Calculated properties

Compound	Space group	Case	Functional	Remark	Result	experiment
MgPbZnS3	Imm2	-	MACE-MPA-0+D3(BJ) (machine-learned potential)	-	V/N 20 A^3/atom	-
tausonite (SrTiO3)	-	-	GW (G0W0 from PBEsol)	-	computed minimum direct energy gap 3.847 eV	smallest direct gap 3.75 eV (perovskite, ellipsometry)
rock-salt ScN	Fm-3m	-	PBE	-	density of states N(E) averaged over approximately EF ± 0.2 eV 0.021 states/eV per atom; arithmetic mean of the Voigt and Reuss shear moduli 157.7 GPa; Young's modulus (Voigt–Reuss–Hill average) 374.8 GPa; elastic stiffness c11 390.4 GPa; elastic stiffness c12 105.7 GPa; elastic stiffness c44 168.8 GPa	-
InAl3O6	R-3	-	MACE-MPA-0+D3(BJ) (machine-learned potential)	-	elastic stiffness c44 61.88 GPa	-
Co3GeSi2	Cmmm	+2% biaxial strain in the (010) plane, other dimensions held	PET-OMat-S (machine-learned potential)	-	energy relative to the unstrained structure 10.45 meV atom⁻¹; average in-plane stress (tensile positive) 7.024 GPa	-
MnSn2	I4/mcm	-2.25% biaxial strain in the (100) plane	PET-OMat-S (machine-learned potential)	-	energy relative to the unstrained structure 12.98 meV atom⁻¹; average in-plane stress (tensile positive) -4.867 GPa	-
Ru6Ir	P-3m1	-	GFN1-xTB (tight binding)	-	V/N 14 A^3/atom	-
HfVN2	P4/mmm	-3.6% uniaxial strain along [100], other dimensions held	MACE-MPA-0 (machine-learned potential)	not the ground state	energy relative to the unstrained structure 18.70 meV atom⁻¹; uniaxial stress σ (positive in tension) -16.77 GPa	-
HfPtS2Se2	Pm	+6.75% shear strain between [010] and [100]	PBE+D3(BJ)	doubtful	CBM effective mass 0.52 mₑ	-
GeSi3O8	C2	+1.2% biaxial strain in the (001) plane	PET-OMAD-S (machine-learned potential)	-	V/N 15 A^3/atom	-
NbWCN	P3m1	-	PBE	-	V/N 11 A^3/atom	-
HfTiO4	R-3m	-	r2SCAN	-	V/N 10 A^3/atom	-